Calculated properties

YCoC₂ in Amm2, axes a < b < c by r2SCAN → a 3.582 Å, unit-cell edge length b 4.472 Å, c-axis length 5.958 Å; vs experiment: a = 3.54, b = 4.52, c = 6.03 Å (on the paper's own axes)
hexagonal wurtzite GaN having Ca on 6.25% of its cation sites and compensating vacancies on 2.08% of its N sites, stress-free, one quasi-random Ga45Ca3N47 cell by LDA (remark: not checked against measurements) → lattice constant a 3.189 Å, unit-cell parameter c 5.171 Å
V2AlC in P63/mmc by r2SCAN → a 2.886 Å, c-axis length 13.117 Å; vs experiment: a = 2.91, c = 13.14 Å (powder, XRD)
GaN:Li,Nb (8.33 and 8.33 cat%, respectively), layered hexagonal structure with the layers fixed flat, stress-free, one quasi-random Ga40Li4Nb4N48 cell by PBEsol (remark: not checked against measurements) → lattice constant a 3.337 Å, unit-cell parameter c 4.672 Å
wurtzite AlN with Sc on 50% of the cation sites, with the dopants confined to every second basal plane, stress-free, Al24Sc24N48 cell by LDA → lattice constant a 3.306 Å, unit-cell parameter c 5.033 Å
wurtzite GaN with Mg on 8.33% of the cation sites and Hf on 8.33% of the cation sites, (0001) film at +2% biaxial strain, one quasi-random Ga40Mg4Hf4N48 cell by r2SCAN+rVV10 (remark: not checked against measurements) → lattice constant a 3.293 Å, unit-cell parameter c 5.120 Å
B2 NiAl in Pm-3m by RPBE → a 2.9167 Å; vs experiment: a = 2.887 Å (298 K)
Li2AgAl in F-43m by PBEsol → a 6.2263 Å; vs experiment: a = 6.35 Å (diffraction)
scandium-doped GaN, rocksalt phase, doping level 8.33% of cation sites, stress-free, one quasi-random Ga44Sc4N48 cell by r2SCAN → lattice constant a 4.245 Å
BaPtSi₃ in I4mm by r2SCAN → a 4.425 Å, c-axis length 10.077 Å; vs experiment: a = 4.401, c = 10.013 Å (BaNiSn3 type)
YNiIn₂ in Cmcm, axes a < c < b by r2SCAN → a 4.316 Å, unit-cell edge length b 10.458 Å, c-axis length 7.303 Å; vs experiment: a = 4.315, b = 10.42, c = 7.3 Å (diffraction, on the paper's own axes)
superlattice of alternating rutile TiO₂ and HfO₂ layers in the (100) orientation, 3 and 1 cation planes in turn, stress-free, space group P2, the ideal rutile cell's axes by PBEsol (remark: not checked against measurements) → a 4.650 Å, cell parameter along the b axis 4.646 Å, c-axis length 3.037 Å, cell volume divided by the number of formula units 32.81 Å^3, largest deviation of α, β or γ from 90° 0.3 °
AlN, layered hexagonal, buckling suppressed by constraint, B dopant on 4.17% of cation sites, clamped to the wurtzite phase's (0001) plane at -2% biaxial strain, one quasi-random Al46B2N48 cell by r2SCAN (remark: not checked against measurements) → lattice constant a 3.024 Å, unit-cell parameter c 4.688 Å
TiO₂:Bi,F (rutile, 1 Bi_Ti + 1 F_O in 8 f.u.), lowest arrangement found, stress-free, space group Cm, the ideal rutile cell's axes a ≤ b by LDA (remark: not checked against measurements) → a 4.713 Å, cell parameter along the b axis 4.713 Å, c-axis length 2.997 Å, cell volume divided by the number of formula units 33.22 Å^3, largest deviation of α, β or γ from 90° 3.8 °
Si-doped polar orthorhombic (Pca2_1) ZrO₂ with Si on 6.25% of cation sites, the dopants filling adjacent cation planes normal to the polar phase's c axis in turn, stress-free, Zr30Si2O64 cell by r2SCAN (remark: not checked against measurements) → lattice constant a 5.326 Å, unit-cell edge b 5.049 Å, unit-cell parameter c 5.079 Å
GaN, layered hexagonal, buckling suppressed by constraint, Y dopant on 8.33% of cation sites, clamped to the wurtzite phase's (0001) plane at +2% biaxial strain, one quasi-random Ga44Y4N48 cell by PBEsol (remark: not checked against measurements) → lattice constant a 3.300 Å, unit-cell parameter c 4.886 Å